DFT results

rev-vdW-DF2 gives Ag$_3$CaGa$_2$ (space group Cmmm, #65) (-1% biaxial strain in the (001) plane) a volume of 19.6 Å³ per atom.
r²SCAN+D3(BJ) gives K$_4$NbO$_{12}$Ta$_3$ (space group Im$\bar{3}$m, #229) a volume of 12.6 Å³ per atom.
Experiment gives unstrained AlAs (F-43m) a volume of 22.67 Å³/atom (diffraction). PBEsol predicts that NiAs-type AlAs (space group P63/mmc) (+2.4% biaxial strain in the (0001) plane) has a volume of 18.6 Å³ per atom.
r2SCAN predicts that AuW (space group Cmme, #67) has a volume of 16.6 Å³ per atom.